orthorhombic silver pyrovanadate (Pbca) by PBE+U (remark: it relaxed far from the starting structure) => volume per atom 15.9 A^3/atom
Ti3AlC2 (P63/mmc) by BLYP => volume per atom 13.2 A^3/atom
monoclinic Nb2CuTl3Se12 (P2_1/c) by AM05 (remark: it relaxed far from the starting structure) => volume per atom 27.5 A^3/atom; vs experimental value: volume 26.09 Å³/atom (175 K, diffraction)
AsI3 (R-3) by revPBE (remark: it relaxed far from the starting structure) => volume per atom 94.9 A^3/atom; vs experimental value: volume 40.19 Å³/atom (diffraction)
SiI4 (Pa-3) by r2SCAN+D4 => volume per atom 43.4 A^3/atom; vs experimental value: volume 42.98 Å³/atom (diffraction)
AlB2-type vanadium diboride by revPBE => volume per atom 7.9 A^3/atom; vs experimental value: volume 7.82 Å³/atom (diffraction)
cubic cobalt diselenide (Pa-3) by PBE+D3 => volume per atom 16.0 A^3/atom; vs experimental value: volume 16.76 Å³/atom (diffraction)
C15 LaRu2 (Fd-3m) by vdW-DF-cx => volume per atom 18.4 A^3/atom; vs experimental value: volume 19.49 Å³/atom (diffraction)